DFT results

* AgCuInTe3 (space group Cm): r2SCAN meta-GGA formation enthalpy -0.26 eV atom⁻¹
* Au4B (space group #166): PET-OMAD-S (machine-learned potential) (remark: without LO-TO splitting) highest phonon wavenumber at q = 0 (without LO–TO splitting) 498 cm^-1
* In3PAsSb (space group #6), +2% biaxial strain in the (001) plane: PET-OMAD-S (machine-learned potential) strain energy 7.279 meV atom⁻¹, mean in-plane stress σ_∥ (positive = tensile) 1.936 GPa
* Al6N3As2P (space group Cm): PET-MAD-S 1.6 (machine-learned potential) formation enthalpy -0.84 eV atom⁻¹
* NbBiBa2O6 (space group #12): MACE-MPA-0 (machine-learned potential) (remark: without LO-TO splitting) highest phonon wavenumber at q = 0 (without LO–TO splitting) 704 cm^-1
* Ni2CeP2 (space group #139), -0.8% biaxial strain in the (100) plane: PET-OMat-S (machine-learned potential) strain energy 1.577 meV atom⁻¹, mean in-plane stress σ_∥ (positive = tensile) -2.133 GPa
* Pb2SeTe, sheet: DFT-LDA (remark: doubtful) electron affinity χ 3.74 eV
* Al2SbBi (space group R-3m): SOGGA average DOS within approximately ±0.2 eV of the Fermi level 0.509 states/eV per atom, Fermi-surface average of v_F 8.392 10⁵ m/s
* ordered GeSe0.25Te0.75 (space group #8), -1.2% biaxial strain in the (001) plane: SG4 computed bandgap energy 0.16 eV
* NiPtCoFe3 (space group #99): PET-OMat-S (machine-learned potential) elastic stiffness c11 128.4 GPa, elastic stiffness c12 205.6 GPa, elastic stiffness c13 136.3 GPa, elastic stiffness c33 246.0 GPa, elastic stiffness c44 94.04 GPa
* ordered Sr0.25Ca0.75Ag (space group #156): DFT (PBEsol) formation enthalpy -0.17 eV atom⁻¹
* C10H14O4Pt (space group #2): r2SCAN+D3(BJ)-ATM+SOC (remark: doubtful) effective mass of electrons 2.66 m0
* NbMoW5 (space group Cm): MACE-MPA-0 (machine-learned potential) formation enthalpy -0.05 eV atom⁻¹
* Zn3Be2S3Te2 (space group #160), +3.6% shear strain between [0001] and [1-100]: HLE16 computed bandgap energy 1.67 eV
* Ni2Pd2CoMn (space group #10), +1.5% uniaxial strain along [010], other dimensions held: DFT (PBEsol) average DOS within approximately ±0.2 eV of the Fermi level 1.106 states/eV per atom, near-E_F spin polarization -29.53 %, largest local spin magnetic moment μ_spin 3.294 Bohr magnetons, strain energy 2.417 meV atom⁻¹, uniaxial stress (tension positive) 4.249 GPa
* HfVSe2Te2 (space group P3m1), at 1.5 GPa: HSE06 hybrid DFT net magnetic moment μ 0.25 μ_B/atom
* C6H6N2O2Te (space group #2), at 2 GPa: DSH computed bandgap energy 3.82 eV
* BiTe (space group #225): GFN1-xTB (tight binding) volume 30.6 Å3/atom; vs measured: volume = 33.85 Å³/atom (diffraction)
* V2TiN (space group #129), on the lattice of ZrV2N: r2SCAN+SOC average DOS within approximately ±0.2 eV of the Fermi level 0.819 states/eV per atom
* Al3Ga2Sc3P8 (space group #35), +1.6% biaxial strain in the (001) plane: DFT (PBEsol) computed smallest valence-to-conduction band gap at the same k-point 0.860 eV
* C2H7N3O2 (space group #2): r2SCAN+rVV10 computed bandgap energy 3.97 eV
* BaGe6 (space group #63): PET-OMAD-S (machine-learned potential) volume 23.5 Å3/atom; vs measured: volume = 22.73 Å³/atom (293 K, diffraction)
* RhTaTi2 (space group #40): r2SCAN meta-GGA mass per unit volume 9.807 g/cm3, average distance from each atom to its closest neighbor 2.592 Å, length of lattice vector a 5.042 Å, unit-cell parameter b 7.150 Å, lattice constant c 7.132 Å, ⟨d_NN⟩ (Rh site, 12-fold coordination) 2.821 Å
* ordered NaBr0.5I0.5 (space group #166): HSE06 hybrid DFT computed bandgap energy 4.35 eV
* rocksaline WMgN2: HSE06 hybrid DFT elastic Debye temperature θ_D 717.4 K
* Ru2ScBP (space group #63): HISS volume 13.8 Å3/atom
* Eu (space group #194): SevenNet-l3i5 (machine-learned potential) volume 43.4 Å3/atom; vs measured: Eu (Im-3m): volume = 48.86 Å³/atom (diffraction)
* Sr4Zn8SnGeSi6 (space group I-42m): DFT (PBEsol) volume 19.4 Å3/atom
* Al4MnLa (space group #51): r2SCAN meta-GGA average DOS within approximately ±0.4 eV of the Fermi level 0.392 states/eV per atom, near-E_F spin polarization -49.81 %, largest local spin magnetic moment μ_spin 2.364 Bohr magnetons
* CdB2O4 (space group #87), -3.6% uniaxial strain along [001]: r2SCAN meta-GGA hole conductivity effective mass (directional harmonic mean) 1.481 m0, strain energy 17.95 meV atom⁻¹, uniaxial stress (tension positive) -15.16 GPa
* Ti2ZrAl4O12 (space group #148), -3% uniaxial strain along [11-20]: DFT (PBEsol) (remark: doubtful) hole conductivity effective mass (directional harmonic mean) 0.969 m0
* trirutile Ta2MgO6, -1.5% biaxial strain in the (001) plane: DFT-LDA effective mass of electrons 1.30 m0